monoclinic tungsten(VI) oxide (P2₁/c), (100) plane strained biaxially by -1.2%; MACE-MPA-0 (machine-learned potential); mean atomic volume 14 Å³ per atom; vs expt.: unstrained WO3 (P21/c): volume 13.22 Å³/atom (diffraction)
InGaAlN₃ (P3m1), +3.6% uniaxial deformation along [11-20]; HSE06@PBE; calculated band-gap energy 1.8 eV
Sc₂ZrAs₂Se₂ (Pmmm); DFT-PBEsol; average DOS within approximately ±0.2 eV of the Fermi level 0.388 states/eV per atom
In₈SeSTe₆ (Cmm2); PET-OMat-S (machine-learned potential) (remark: without LO-TO splitting); top zone-centre optical mode 280 cm⁻¹
V₄GaAlB₄ (Cmmm), lattice parameters set to Mn₄GaAlB₄ values; DFT-PBEsol; average DOS within approximately ±0.2 eV of the Fermi level 0.839 states/eV per atom
NbOBrI, 2D slab, biaxial in-plane strain ε = +1.5%; DFT-PBEsol; ionization energy 5.2 eV
aluminum phosphide (P-6m2); PET-OMat-S (machine-learned potential); total energy per atom referenced to the zinc-blende (B3) structure 499.8 meV per atom
KNaAgI₃ (Pmm2); DFT-PBEsol; calculated band-gap energy 2.3 eV
Ba₂CeWS₆ (P4/mmm); DFT-PBE (remark: doubtful); average DOS within approximately ±0.2 eV of the Fermi level 0.472 states/eV per atom
CSi₇ (Amm2); DFT-PBEsol; average DOS within approximately ±0.2 eV of the Fermi level 0.110 states/eV per atom; Hill shear modulus 62.12 GPa; Young's modulus (Voigt–Reuss–Hill average) 155.0 GPa; polycrystalline Poisson's ratio ν (Hill average) 0.247; theoretical Vickers hardness (Hv, empirical model) 9.380 GPa; polycrystalline longitudinal sound velocity 8.598 km s⁻¹
cadmium sulphide (P6₃mc), lattice parameters set to CdSe values; MACE-MPA-0 (machine-learned potential) (remark: without LO-TO splitting); top zone-centre optical mode 227 cm⁻¹; vs expt.: CdS (F-43m): highest zone-centre phonon 246 cm⁻¹ (film, 4.1 nm, 100 K, in situ resonant Raman)
SbGa₂Al₃N₆ (Cm); DFT-PBEsol (remark: doubtful: the cells may differ in a second way, such as a distortion that only some of them made, so their differences needn't come from the stated change); calculated direct band gap 2.251 eV
rock-salt vanadium monoxide (Fm-3m); DFT-PBEsol; unit-cell edge length a 4.131 Å; crystal density 6.308 g cm⁻³; mean nearest-neighbour distance 2.065 Å; vs expt.: a = 4.08 Å (NaCl type, 298 K), density 5.758 g/cm³
MnS (Cmc21), -2.25% uniaxial strain along [100], other dimensions held; DFT-PBE; magnetization M 0.0 μB per atom
copper indium oxide (P6₃/mmc), lattice parameters set to CuGaO₂ values; DFT-HSE06; calculated direct band gap 3.462 eV
zinc silicate (I-42d), (001) plane strained biaxially by -1%; DFT-PBE; lattice strain perpendicular to the (001) planes 1.349 %
Sn₂S₂SeTe (P3m1); r2SCAN+D3(BJ); average DOS within approximately ±0.4 eV of the Fermi level 0.221 states/eV per atom
GeBiInTe₄, 2D slab; HSE06@PBE; calculated band-gap energy 0.8 eV
germanium disulfide (Ibam), (001)-plane biaxial strain: +2.4%, cell clamped out of plane; r2SCAN+D3(BJ); conduction-band effective mass 0.71 m₀
AuAg₃ (Pmmn), +1.2% uniaxial deformation along [010]; EAM (force field); mean atomic volume 17 Å³ per atom
ordered In₀.₂₅Ga₀.₇₅N (P3m1); DFT-r2SCAN; mean atomic volume 12 Å³ per atom
CrB-type YbSi; DFT-r2SCAN (remark: doubtful); mean atomic volume 22 Å³ per atom
CsCl-type CsAu (Pm-3m); DFT-r2SCAN; directional harmonic mean hole mass ⟨1/mh*⟩⁻¹ 0.209 m₀
Nb3HfO8 (C222); DFT-r2SCAN (remark: doubtful); average DOS within approximately ±0.4 eV of the Fermi level 0.386 states/eV per atom